Calculated properties

We ran r2SCAN on the (001) face of SiSn (Pmma) (12.2 Å film, hydrogen-capped) and found that its E_surf with the bulk solid and H2 molecules as reference states is 0.923 J m⁻². When lutetium scandium tantalum oxide (LuSc5Ta2O14) (C2) is calculated with PBEsol (remark: doubtful), the electron effective mass is 1.89 m_e. When Pb8C6SnGe (F-43m) is calculated with r2SCAN (remark: doubtful: it includes the strain energy of another functional's geometry), the E_form is 1.30 eV atom⁻¹. When a neutral Ta vacancy (site 1 of 5) in TaC (P3m1) (30-atom cell, C-rich) is calculated with LAK (remark: doubtful: it includes the strain energy of another functional's geometry), the E_form is 3.25 eV. When the Hf-Ta-In compound Hf3Ta9In10 (C2/m) is calculated with PBE, the volume is 20.7 Å³ per atom. When a neutral Si-on-Ge antisite defect (Si_Ge) (site 2 of 2) in Ge2SiN4 (Cc) (28-atom cell, from the pure elements) is calculated with PET-OMat-S (machine-learned potential), the E_form is -2.29 eV. We ran r2SCAN on the (110) face of Li-Rh-Ga compound Li2RhGa (F-43m) (6.3 Å film) (remark: doubtful: it includes the strain energy of another functional's geometry) and found that its surface formation energy is 1.07 J m⁻². When Ge2N2O (Cmc21) is calculated with PBE, the volume is 14.4 Å³ per atom. In experiments on it, the volume is 13.68 Å³/atom (diffraction). When the (001) face of arsenopyrite FeAsS (5.2 Å film) is calculated with LDA (remark: doubtful), the average nearest-neighbor distance is 2.159 Å, the z_max − z_min of the slab's atomic positions is 3.316 Å and the minimum atomic pair distance r_min is 2.101 Å. We ran PBE+D3(BJ) on W2Re2S4Te3Se (Pm) and found that its density is 9.187 g/cm^3, its average nearest-neighbor distance is 2.480 Å, its a-axis lattice constant is 5.630 Å, its b lattice parameter is 3.296 Å, its cell length c is 12.97 Å and its interaxial angle β in the conventional cell is 92.76 °. We ran PBE+D3(BJ) on niobium tungsten sulfide (NbWS4) (Pm) and found that its average layer-to-layer distance is 5.884 Å. We ran PBE on the (11-20) surface of InAlPAs (R3m) (6.2 Å film) and found that its ionization potential is 5.27 eV. When TaNbPt2SSe7 (Pm) is calculated with MACE-MPA-0 (machine-learned potential) (remark: doubtful: it includes the strain energy of another functional's geometry), the E_form is -0.53 eV atom⁻¹. When a Si dopant on a Ga site (Si_Ga) in strontium lanthanum gallium oxide (SrLaGaO4) (I4mm) (1 in 5) is calculated with SevenNet-0 (machine-learned potential), the substitution energy is -1.69 eV. We ran PBEsol on a La dopant on a Ca site (La_Ca) (8-fold site) in calcium strontium magnesium silicide (Ca2SrMgSi2) (P21/c) (1 in 8) and found that its calculated gap between the highest occupied and lowest unoccupied levels is 0.000 eV. When Ge2SSe (Pmc21) is calculated with LDA, the calculated lowest direct band-gap energy E_dir is 1.005 eV. Experimentally, Ge2SSe (alloy, Pnma) has a smallest direct gap of 1.38 eV (polarised absorption and photoreflectance).